- CdP$_4$ (cadmium tetraphosphide) (P2$_1$/c), cell parameters taken from MgP$_4$: DFT (r2SCAN) calculated minimum direct band gap 0.616 eV; vs expt.: unstrained CdP4 (monoclinic, P21/c): band gap 1.15 eV (polycrystal, thermal gap from electrical measurements, resistivity and Hall constant)
- HfFeIrIn (F$\bar{4}$3m), +2.4% equibiaxial strain in (110), other strain components zero: hybrid DFT (HSE06) E$_{strain}$ 25.80 meV atom⁻¹, average in-plane stress (σ$_{xx}$ + σ$_{yy}$)/2 (tensile > 0) 10.14 GPa
- Ti$_2$CuAl$_8$ (P4/mmm): WC D(E) averaged from about 0.4 eV below to about 0.4 eV above E$_F$ 0.507 states/eV per atom
- NaCaLuH6 (P-6): PET-OMat-S (machine-learned potential) bulk modulus 51 GPa
- stannite CZGeSe (I$\bar{4}$2m), shear strain of +3.6% between the [001] and [100] directions: DFT (PBEsol) calculated energy gap 0.00 eV; vs expt.: unstrained Cu2ZnGeSe4 (phase not stated): band gap 1.57 eV (300 K, direct, average or recommended value)
- AgBi$_3$O$_6$ (P2/m): DFT (PBEsol) lowest q = 0 optical phonon frequency ν$_{opt}$ (minus sign if imaginary) 53.68 cm-1
- CuGaCl4 (I-4), -2% biaxial strain in the (001) plane: DFT (PBEsol) lowest q = 0 optical phonon frequency ν$_{opt}$ (minus sign if imaginary) 56.03 cm-1, mean clamped-ion dielectric constant 3.461, n$_∞$ (orientational average) 1.860, birefringence Δn (n$_e$ − n$_o$) 0.092
- wurtzite BP (P63mc), +1.6% uniaxial strain along [11-20]: GFN1-xTB (tight binding) cell volume per atom 12.1 Å³/atom; vs expt.: unstrained BP (F-43m): volume 11.77 Å³/atom (diffraction)
- PtPdCo4 (F-43m): DFT (r2SCAN) magnetization M 1.42 μ_B/atom
- SrCaAlGa (F-43m): DFT (PBEsol) lowest q = 0 optical phonon frequency ν$_{opt}$ (minus sign if imaginary) 90.32 cm-1
- BeCN$_2$ (I$\bar{4}$m2), +4.5% equibiaxial strain in (001), other strain components zero: optB86b-vdW E$_{strain}$ 22.93 meV atom⁻¹, average in-plane stress (σ$_{xx}$ + σ$_{yy}$)/2 (tensile > 0) 8.092 GPa
- BaAlInO4 (P63): DFT (r2SCAN) calculated energy gap 3.00 eV